Computed values

formula; space group; system; expt.; method; remark; result
orthorhombic Cu2ZnGeS2Se2; Pmn2_1; -; Cu2ZnGeS2Se2 (alloy, I-4): band gap 1.69 eV (film, external quantum efficiency edge); r²SCAN; -; calculated smallest direct gap 0.635 eV
cubic BaSrTiNbO6; F-43m; K at the Sr position, 1/4 substitution; -; r²SCAN; doubtful: the k-mesh, or the interpolation on it, may be too coarse; density of states within about 0.4 eV of the Fermi level 0.179 states/eV per atom
trigonal VW2CN2; P3m1; neutral C monovacancy, calculated in a cell of 24 atoms; -; PBEsol; -; density of states within about 0.4 eV of the Fermi level 0.401 states/eV per atom
orthorhombic Hf3TiIn; Cmcm; -; -; HISS; -; density of states within about 0.2 eV of the Fermi level 0.608 states/eV per atom
monoclinic YZrSe3; P2_1/m; -; -; PBEsol; -; volume 23.3 Å³/atom
tetragonal RuCoNi2Al4; P4/mmm; neutral Al antisite on the Co site, 32-atom supercell, referenced to the pure elements; -; PBEsol; -; defect formation energy 1.77 eV
monoclinic Pd4Au3In2; C2/m; -; -; PBEsol; -; volume 16.4 Å³/atom
orthorhombic GdPd2Si; Pnma; (100) facet, 3.7 Å thick film; -; HISS; -; "density of states within about 0.2 eV of the Fermi level 0.368 states/eV per atom; spin polarisation near the Fermi level 26.28 %; largest spin moment on one atom 7.107 μB"
Ag2MoBr6; R-3; sheet, 1 layer; -; r²SCAN; doubtful: it includes the strain energy of another functional's geometry; energy of formation -0.69 eV/atom
monoclinic Ca2ScIn3O8; Cm; -; -; PBEsol; -; mean electron mass 0.34 m_e
triclinic K3ReC4N4O2; P-1; neutral O monovacancy, calculated in a cell of 28 atoms; -; r²SCAN; doubtful: the result may have an error that comes from the set-up or the analysis; largest spin moment on one atom 0.451 μB
orthorhombic PtSbSe; Pmn2_1; -; -; TPSS; doubtful: the average over energy may be far from the value at the Fermi level itself, and can even change the other way; density of states within about 0.4 eV of the Fermi level 0.444 states/eV per atom